- Mg₄ZrN₄ (space group P4̄3m): GW (G₀W₀@PBEsol) calculated minimum direct energy gap 3.713 eV
- TiO₂-B, biaxial ε∥ = +0.8%, (001) plane: GFN1-xTB (tight binding) calculated minimum direct energy gap 2.119 eV; vs experiment: unstrained TiO2 (anatase, I41/amd): smallest direct gap 3.98 eV (experiment quoted from earlier work)
- TaW₃ (space group Pm3̄n), +2% (110) biaxial strain, out-of-plane dimension fixed: DFT-PBEsol density of states N(E) averaged over approximately EF ± 0.2 eV 0.703 states/eV per atom, E_strained − E_unstrained 24.46 meV per atom, ⟨σ∥⟩ (tension positive) 11.54 GPa
- cubic BaZrO3 (space group Pm-3m): DFT-PBE V/N 15 Å^3/atom; vs experiment: volume 14.73 Å³/atom (diffraction)
- HfNb₂N₃ (space group I4/mmm): MACE-MPA-0 (machine-learned potential) V/N 11 Å^3/atom
- Au3Sn2Sb2 (space group Cm): PET-OMat-S (machine-learned potential) frequency of the lowest Γ-point optical mode (negative values denote imaginary frequencies) 10.38 cm⁻¹
- MnAl₂O₄ spinel: DFT-r2SCAN (remark: not the ground state) largest atomic spin magnetic moment 4.460 μ_B; vs experiment: ordered moment 3.58 μB (spinel, for Mn, 4.2 K, tetrahedral site, inversion 0.042, not corrected for inversion, neutron diffraction)
- LiCa2LaTi4O12 (space group I4/mmm), at 16 GPa: DFT (LDA) conduction-band effective mass 0.51 mₑ
- MnP-type NiSi: WC density of states N(E) averaged over approximately EF ± 0.2 eV 0.255 states/eV per atom
- VMoS₂Se₂ (space group P6̄m2), under an applied pressure of 4.5 GPa: DFT (LDA) magnetic moment 0.0 Bohr magnetons per atom
- In₈N₅Sb₃ (space group Pm): PET-MAD-S 1.6 (machine-learned potential) V/N 23 Å^3/atom
- SiGe (space group P6̄m2), uniaxial strain ε = -2% along [112̄0]: DFT-PBEsol E_strained − E_unstrained 4.286 meV per atom, uniaxial stress (tension positive) -3.182 GPa
- CSi3 (space group P3m1): DFT-PBEsol density 2.744 g/cc, ⟨dNN⟩ 2.023 angstrom, length of lattice vector a 3.376 angstrom, c lattice constant 5.902 angstrom, ⟨dNN⟩ (C site, 4-fold coordination) 1.995 angstrom
- Ag₂HgSiTe₄ (space group I4̄2m): DFT-PBEsol bulk modulus B0 48 GPa
- HfZrSe₆, sheet, biaxial in-plane strain ε = +1%: DFT-PBE (remark: doubtful) ionization energy 5.2 eV
- α-MoSi2 (space group I4/mmm): MACE-MPA-0 (machine-learned potential) (remark: without LO-TO splitting) highest-frequency Γ mode without LO–TO splitting 387 cm⁻¹; vs experiment: highest zone-centre phonon 440 cm⁻¹ (Raman scattering)
- Be2Ir4GaAl (space group R-3m), -1.6% biaxial strain in the (0001) plane: PET-OMat-S (machine-learned potential) E_strained − E_unstrained 7.736 meV per atom, ⟨σ∥⟩ (tension positive) -6.210 GPa
- HfWO5 (space group Pm), +4.5% biaxial strain in the (100) plane: DFT-PBEsol V/N 14 Å^3/atom
- Li2BiNbO6 (space group R-3): vdW-DF Debye characteristic temperature from elastic data 487.5 K
- Li₅FeGe₂O₈ (space group C2): PBE+U V/N 12 Å^3/atom
- Cu₂InAlO₄ (space group P2/m), uniaxial strain ε = -0.75% along [010]: DFT-PBEsol V/N 12 Å^3/atom
- CdZn₅S₆ (space group P3m1), under an applied pressure of 1.5 GPa: PBEsol+U directional harmonic mean hole mass ⟨1/mh*⟩⁻¹ 0.597 mₑ
- Y₃InAlN₅ (space group Cm): DFT-r2SCAN calculated band gap 1.7 eV
- MnFePtNi (space group P4mm): PET-OMat-S (machine-learned potential) bulk modulus B0 179 GPa
- Sn₂C (space group P3̄m1): DFT-PBE V/N 23 Å^3/atom
- WMo₃S₈ (space group P6̄m2): PBE+D3(BJ) length of lattice vector a 3.149 angstrom, c lattice constant 24.17 angstrom, density 5.824 g/cc, ⟨dNN⟩ 2.401 angstrom, shortest W nearest-neighbour distance 2.407 angstrom, longest W–X distance (X = first-shell neighbor) 2.407 angstrom
- Ga₄P₃As (space group Amm2): DFT-PBE (remark: without LO-TO splitting) highest-frequency Γ mode without LO–TO splitting 344 cm⁻¹
- W₃Mo₅N₈ (space group P6̄m2), uniaxial strain ε = +1.5% along [0001]: DFT-r2SCAN calculated band gap 0.0 eV
- Li₂O (space group Fm3̄m): PET-MAD-S 1.6 (machine-learned potential) V/N 8 Å^3/atom; vs experiment: volume 8.26 Å³/atom (diffraction)
- Ge₂SiN₄ (space group Cc): PBE+D3(BJ) conduction-band effective mass 0.30 mₑ
- ZrTiSe₄ (space group P2/m), biaxial ε∥ = +1.5%, (100) plane: PBE+D3(BJ) length of lattice vector a 5.884 angstrom, unit-cell edge length b 3.667 angstrom, c lattice constant 6.359 angstrom, density 5.506 g/cc, ⟨dNN⟩ 2.596 angstrom, shortest Zr nearest-neighbour distance 2.674 angstrom
- Ti₈Si₅Ge₃ (space group P2/m): PET-MAD-S 1.6 (machine-learned potential) (remark: without LO-TO splitting) highest-frequency Γ mode without LO–TO splitting 393 cm⁻¹